DFT results

Within PET-OMAD-S (machine-learned potential), PbFI (P4/nmm, tetragonal) is found to have a K0 of 15 GPa.
RuAgCu2 (P4/mmm, tetragonal) was studied in r2SCAN (remark: doubtful: the cell is unstable against strain in DFT), where its stiffness matrix element C11 equals 313.8 GPa, its stiffness matrix element C12 equals 37.69 GPa, its stiffness matrix element C13 equals 147.5 GPa, its stiffness matrix element C33 equals 319.4 GPa and its stiffness matrix element C44 equals 84.60 GPa.
Within rev-vdW-DF2, fluorite-type titanium hydride is found to have a heat of formation of -0.52 eV atom⁻¹. When it is measured, the formation enthalpy is -144 kJ/mol (cubic, 298 K).
Within GW (G0W0 from PBE), rutile tin dioxide (P42/mnm, tetragonal) (starting from the rutile prototype) is found to have a computed Eg^dir of 2.224 eV. Experimentally, it has a band gap of 3.6 eV (rutile, single crystal).
Within PBEsol, NaCaAs (P4/nmm, tetragonal) (remark: doubtful: the cell is unstable against strain in DFT) is found to have a stiffness matrix element C11 of 45.57 GPa, a stiffness matrix element C12 of 0.22 GPa, a stiffness matrix element C13 of 21.12 GPa, a stiffness matrix element C33 of 39.52 GPa and a stiffness matrix element C44 of -8.28 GPa.
Within PBEsol, PtHg2 (P4/mmm, tetragonal) is found to have a K0 of 106 GPa.
cesium silver bismuth chloride double perovskite (Fm-3m, cubic) was studied in LDA, where its volume per atom equals 28.8 Å3/atom. As measured, Cs2AgBiCl6 (Fm-3m) has a volume of 31.43 Å³/atom (293 K, diffraction).
Within PBEsol, TiWAlC (P63mc, hexagonal) (at the lattice parameters of TiWRuC) is found to have a phonon contribution to the basal-plane electrical resistivity at 300 K of 14.50 μΩ cm, an e-ph resistivity at 300 K (I ∥ c) of 72.27 μΩ cm, a λep of 0.349 and an electronic mean free path at T = 300 K of 8.005 nm.
CaCd2P2 (P-3m1) was studied in HSE06@PBE, where its computed Eg^dir equals 1.679 eV. Experimentally, it has a band gap of 1.58 eV (powder, photoluminescence).
Within PET-OMat-S (machine-learned potential), Y2ScAlN4 (R-3m) is found to have a modulus of rigidity (Hill average) of 97.61 GPa, an E_Hill of 246.3 GPa, a stiffness matrix element C11 of 309.5 GPa, a stiffness matrix element C12 of 121.3 GPa, a stiffness matrix element C13 of 80.93 GPa and a stiffness matrix element C33 of 366.4 GPa.
Within PBE, LiPd (P-6m2, hexagonal) (remark: without LO-TO splitting) is found to have a highest-frequency Γ mode without LO–TO splitting of 394 cm^-1.
Within HSE06, Al2PSb (P-4m2, tetragonal) (under uniaxial strain of +0.75% in the [001] direction) is found to have a computed Eg of 1.17 eV.
SiC (Imm2) was studied in PBEsol, where its volume per atom equals 11.2 Å3/atom. When SiC (R3m) is measured, the volume is 10.33 Å³/atom (diffraction).
Within PBEsol, zinc telluride (ZnTe) is found to have a K0 of 51 GPa. As measured, it has a bulk modulus of 51 GPa.
B1 lead telluride (+0.5% biaxial strain parallel to (001)) was studied in GLLB-SC, where its computed Eg equals 1.39 eV. In experiments on unstrained PbTe (rock salt, Fm-3m), the band gap is 0.19 eV (4 K, earlier experiment).
SnGe4Pb (I-4m2, tetragonal) was studied in PET-OMAD-S (machine-learned potential), where its volume per atom equals 27.6 Å3/atom.
WTiC (Cmmm, orthorhombic) was studied in PBEsol, where its heat of formation equals -0.43 eV atom⁻¹.
rutile-type iridium oxide (under biaxial strain of +2.4% in the (001) plane, other dimensions fixed) was studied in SevenNet-l3i5 (machine-learned potential), where its elastic strain energy equals 19.82 meV/atom and its mean in-plane stress (negative in compression) equals 11.35 GPa.
AgAl3 (P-6m2, hexagonal) was studied in PBEsol, where its elastic Debye temperature θD equals 359.3 K.
Within PBEsol, GaIn2P3 (P3m1, trigonal) is found to have a mass density of 4.599 g/cm^3, an average nearest-neighbour interatomic distance of 2.447 Å, a lattice parameter along the a axis of 4.053 Å, a unit-cell parameter c of 9.955 Å and an average nearest-neighbor distance at the 4-coordinate In site of 2.518 Å.
Within LDA, pyrite iron disulfide (Pa-3, cubic) is found to have a volume per atom of 12.3 Å3/atom. Experimentally, FeS2 (Pa-3) has a volume of 13.25 Å³/atom (295 K, diffraction).
CaAl2Se4 (I-4) was studied in PBEsol, where its K0 equals 29 GPa.
wurtzite magnesium selenide was studied in PET-MAD-S 1.6 (machine-learned potential), where its volume per atom equals 26.4 Å3/atom.
Within MEAM (force field), bcc lithium (-2.25% biaxial strain parallel to (111)) is found to have a volume per atom of 21.3 Å3/atom. As measured, unstrained Li (Im-3m) has a volume of 21.05 Å³/atom (20 K, diffraction).